DFT results

DFT (r2SCAN) gives PbIn2S4 (Cmcm) a bulk modulus B0 of 69 GPa. DFT (r2SCAN) predicts that Mn2CuGa (P4/mmm) has a density ρ of 7.37 g/cc, an energy relative to the most stable decomposition products of 43 meV atom⁻¹, an E_coh of 3.44 eV/atom and a N(EF) of 0.41 per eV per atom. DFT (r2SCAN) gives Ir8Mn (I4/mmm) a spin-spiral energy gain over the lowest collinear state of 0.0 meV per magnetic atom, a fractional lowering of the spin-twist energy by competing exchange of 0.00 %, a canting angle from collinear alignment of the spin spiral's closest spins that rotate relative to each other of 0.00 deg and a twist rate of the spin spiral of 0 ° per nm. DFT (r2SCAN) predicts that FeO (C2/m) has a magnetization M of 0.00 Bohr magnetons per atom. hybrid DFT (HSE06) predicts that Fe4MgO8Sr (P6_3/mcm) has a formation energy of -2.08 eV/atom. r2SCAN+rVV10 gives the (310) surface of KVH3 (Pm-3m) a surface energy σ of 0.96 J/m². r2SCAN+U+rVV10 gives Mn2O7W (P2_1/c) a calculated band-gap energy of 1.34 eV. DFT (r2SCAN) predicts that the AlCo2Fe (110) surface (P4/mmm) has a workfunction of 4.75 eV. r2SCAN+rVV10 predicts that HfNiSe4 (P2/m) has a density ρ of 7.10 g/cc, an energy relative to the most stable decomposition products of 79 meV atom⁻¹, an E_coh of 4.60 eV/atom and a N(EF) of 0.18 per eV per atom. r2SCAN+rVV10 gives CoMgP4W2 (P-6m2) a density ρ of 8.22 g/cc, an energy relative to the most stable decomposition products of 17 meV atom⁻¹, an E_coh of 5.26 eV/atom and a N(EF) of 0.14 per eV per atom. DFT (r2SCAN) gives BHf3 (Cmcm) a magnetization M of 0.00 Bohr magnetons per atom. DFT (r2SCAN) gives RuScSn2 (Pnma) a formation energy of -0.46 eV/atom. DFT (r2SCAN) gives Hg2Ni3S2 (R-3m) a calculated band-gap energy of 0.00 eV. r2SCAN+U gives Ti2RuO5 (Pmn21) a density ρ of 5.40 g/cc, an energy relative to the most stable decomposition products of 54 meV atom⁻¹ and a N(EF) of 0.16 per eV per atom. DFT (r2SCAN) predicts that cubic AlLaO3 (Pm-3m) has an atomic volume of 10.9 Å^3/atom. Measurements on it find a volume of 11.11 Å³/atom (diffraction). hybrid DFT (HSE06) predicts that NaScTe2 (R-3m) has a calculated smallest direct gap of 2.15 eV and a calculated band gap including spin-orbit coupling of 1.08 eV. Measurements on it find a band gap of 1.2 eV (powder, optical absorption). DFT (r2SCAN) gives GaGe2As (R3m) a shear modulus of 51 GPa and an elastic modulus of 123 GPa. r2SCAN+rVV10 predicts that In2Te4V (P-3m1) (remark: the magnetic order is undecided) has a magnetization M of 0.00 Bohr magnetons per atom. r2SCAN+U predicts that Ba8Mn3O24Os4W (Pm-3m) has a maximum magnetic moment on an individual atom of 4.15 μB, a saturation magnetization of 0.19 T, an absolute value of the spin polarization at EF of 6 % and an E(lowest non-FM order) − E(FM) of -63 meV per magnetic atom. r2SCAN+U predicts that Na2O22TcTi7V2 (R-3) (remark: the magnetic order is undecided) has a magnetization M of 0.00 Bohr magnetons per atom. DFT (r2SCAN) gives Mn3Al (Pm-3m) a formation energy of -0.14 eV/atom. DFT (r2SCAN) gives LiS8ScZr5 (P3_1) a magnetization M of 0.00 Bohr magnetons per atom. DFT (r2SCAN) predicts that O4RuZr (P2/m) has an atomic volume of 11.6 Å^3/atom. PBEsol+DMFT at 600 K, paramagnetic gives KSrRhNbO6 (Fdd2) (double counting: following, bands: pbesol, kelvin: 600) a paramagnetic DMFT band gap of 0.0 eV, a DMFT quasiparticle mass enhancement m*/mb of 1.70, a Sommerfeld coefficient γ per formula unit from DMFT of 30.9 mJ/(mol K²), a largest long-lived local moment along one axis in paramagnetic DMFT of 0.53 μB and a largest instantaneous local magnetic moment along one axis from DMFT of 1.39 μB.